First-principles data

As measured, LaNbO4 (monoclinic fergusonite, C2/c) has a band gap of 4.35 eV (powder, UV-vis diffuse reflectance). monoclinic LaNbO₄ (lanthanum niobium oxide) in P2/c was studied in WC, where its calculated smallest direct gap equals 3.432 eV.

orthorhombic Tm₂Ni₅B₄ (thulium nickel boride) in Fmmm was studied in DFT (PBE), where its ΔHf equals -0.45 eV atom⁻¹.

Within GFN1-xTB (tight binding), an isolated sheet of TiSe₂ (titanium selenide) (+2.4% biaxial strain in its plane) is found to have a strain energy of 5.271 meV/atom and an average in-plane stress σ2D (+ tensile, − compressive) of 0.877 N/m.

tetragonal LuAgS₂ (lutetium silver sulfide) in I4₁/amd (+0.8% biaxial strain in the (100) plane) was studied in r2SCAN meta-GGA, where its calculated band-gap energy equals 1.19 eV.

Measurements on BiTeI (P3m1) find a formation enthalpy of -82.58 kJ/mol (298 K, EMF data of Aliev and Babanly 2008). hexagonal BiTeI in P6₃mc was studied in PBE+D3(BJ), where its ΔHf equals -0.50 eV atom⁻¹.

Within LDA (VWN), TaNbS3Se in P3m1 is found to have a density of states within about 0.2 eV of the Fermi energy of 0.839 states/eV per atom.

cubic SnS₂ (tin sulfide) in Fd3̄m (+2% uniaxial strain along [110], other dimensions held) was studied in r2SCAN meta-GGA, where its strain energy equals 2.541 meV/atom and its axial stress under uniaxial loading (tensile positive) equals 1.682 GPa.

An isolated sheet of ZrSnS₂Se₂ (+1.5% biaxial strain in its plane) was studied in SCAN (remark: doubtful), where its EA equals 6.20 eV.

TaW3GeSi7 in Cm (+3% uniaxial strain along [010]) was studied in r2SCAN meta-GGA, where its longest Si–neighbour distance in the first coordination sphere equals 2.710 Å and its mean transverse strain ε_trans equals -0.721 %.

Within r2SCAN meta-GGA, CsCl-type RuSi is found to have a bulk elastic modulus of 285 GPa.

Within PBE+D3(BJ), As2AlB3N6 in P3m1 is found to have a volume per atom of 10.9 A^3/atom.

orthorhombic Ba₃CrF₁₀ (barium chromium fluoride) in Cmcm was studied in r2SCAN meta-GGA, where its largest single-site spin moment (m_max) equals 2.060 μB.

Within DFT (PBE), TaVMoSi6 in P2 (-1.2% biaxial strain in the (001) plane) is found to have a cell length a of 4.621 Å, a lattice parameter b of 6.419 Å, a c-axis lattice parameter of 4.694 Å, a theoretical density of 6.771 g/cm³, a ⟨dNN⟩ of 2.498 Å and a shortest Si nearest-neighbour distance of 2.476 Å.

A sheet of NbTe2 was studied in DFT (PBEsol), where its WF equals 4.69 eV.

rhombohedral K₃SI in R3 was studied in DFT (PBE), where its Debye temperature derived from elastic moduli equals 147.0 K.

As measured, NiAs (P63/mmc) at ambient pressure has a volume of 14.07 Å³/atom (diffraction). nickeline (NiAs) (at 5 GPa) was studied in PET-OMat-S (machine-learned potential), where its volume per atom equals 13.9 A^3/atom.